Calculated properties

Within PBEsol, rhombohedral RbFeF6 (R-3m, no. 166) is found to have an elastic modulus C44 of 4.10 GPa, a largest atomic spin magnetic moment of 2.239 μB, a Poisson's ratio ν_H in the Hill approximation of 0.313, a polycrystalline longitudinal sound velocity of 2.659 km s⁻¹, a S-wave velocity of the polycrystalline material of 1.387 km s⁻¹ and an elastic-constant Debye temperature T_D of 185.3 K.
trigonal ZrPt2S2Te4 (P3m1, no. 156) (biaxially strained by +2.25% in the (0001) plane) was studied in optB88-vdW, where its D(E) averaged from about 0.2 eV below to about 0.2 eV above E_F equals 0.488 states/eV per atom, its energy relative to the unstrained structure equals 9.215 meV per atom and its mean in-plane stress (negative in compression) equals 2.524 GPa.
Within M06-SX, IrAuIn2 (Fm-3m) is found to have a D(E) averaged from about 0.2 eV below to about 0.2 eV above E_F of 0.281 states/eV per atom and an average v_F of 12.21 10⁵ m/s.
tetragonal ordered In0.5Ga0.5Se (I4/mcm, no. 140) (at the lattice parameters of InGaTe2) was studied in SCAN, where its theoretical band-gap energy equals 0.52 eV.
Within PBEsol, inverse perovskite Sr3SnO (biaxially strained by -2.4% in the (001) plane) is found to have a lowest zone-center optical phonon frequency (negative if imaginary) of 82.15 cm-1.
tetragonal BaRhCoP2 (I-4m2, no. 119) (at the lattice parameters of BaRhCoAs2) was studied in PBEsol (remark: without LO-TO splitting), where its ω_max(Γ) equals 363 cm-1.
half-Heusler ZrRuTe was studied in LDA (remark: without LO-TO splitting), where its ω_max(Γ) equals 221 cm-1.
Within SG4, monoclinic ScGa (P2_1/m, no. 11) is found to have a V/N of 19.4 Å3/atom. In experiments on ScGa (Cmcm), the volume is 19.98 Å³/atom (diffraction).